First-principles data

Compound; Symmetry; Case; Method; Volume [Å³/atom]; measured
CaAu2Si2; Fmmm; -; DFT-HSE06; 18.9; CaAu2Si2 (I4/mmm): volume 18.70 Å³/atom (diffraction)
NaHf2N3; P-3m1; -; PET-OMat-S (machine-learned potential); 12.8; -
PtSi4C4Sn; P3m1; -; DFT (LDA); 12.4; -
MgTiPtCu; F-43m; -; SOGGA11; 15.6; -
AuCuGa2Te4; I-42m; -; PET-OMAD-S+D3(BJ) (machine-learned potential); 27.3; -
hexagonal La2O3; P-3m1; uniaxial [1-100] strain of +0.75%; DFT-r2SCAN; 16.5; unstrained La2O3 (Ia-3): volume 18.62 Å³/atom (diffraction)
Li3NbO4; Imm2; -; WC; 18.8; Li3NbO4 (C2/m): volume 9.39 Å³/atom (20 K, diffraction)
Ba2As; I4/mmm; -; DFT-HSE06; 38.2; volume 38.07 Å³/atom (diffraction)
1T-HfSe2; -; -; rVV10; 25.8; -
Mg5S3Te2; Imm2; -; DFT-r2SCAN; 26.6; -
PbTe; P63/mmc; uniaxial [11-20] strain of +0.8%; GFN1-xTB (tight binding); 30.2; unstrained PbTe (Fm-3m): volume 29.18 Å³/atom (diffraction)
Sc5YN6; P2/m; -; DFT-r2SCAN; 11.9; -
ZrWSn2S8; C2/m; -; BEEF-vdW; 24.4; -
YLuO3; Pnma; +4.5% biaxial strain in the (001) plane; PET-OMAD-S+D3(BJ) (machine-learned potential); 13.6; -
CaAl2Te4; P4/nbm; -; MACE-MPA-0 (machine-learned potential); 32.6; -
TiNbRu4Rh2Al4; C2/m; -; DFT-PBEsol; 13.8; -
PdTeSe; Pmn21; -; r2SCAN+SOC; 23.3; -
wurtzite CdTe; P63mc; -; DFT-r2SCAN; 35.3; CdTe (F-43m): volume 34.01 Å³/atom (diffraction)
Hf3SiO8; I-42m; -; MS0; 10.4; -
ZnCd3S4; I-42m; -; DFT-PBEsol; 23.2; -
SrZnO2; R-3m; +1.2% biaxial strain in the (0001) plane; DFT-r2SCAN; 19.2; unstrained SrZnO2 (Pnma): volume 13.90 Å³/atom (diffraction)
CsRbOsO4; I-4; -; MACE-MPA-0 (machine-learned potential); 27.8; -
BaSrLa4Zn2O10; I422; -; r2SCAN+D3(BJ)-ATM; 15.0; -
PSF3; Pmn21; at p = 1 GPa; r2SCAN+D4; 16.8; -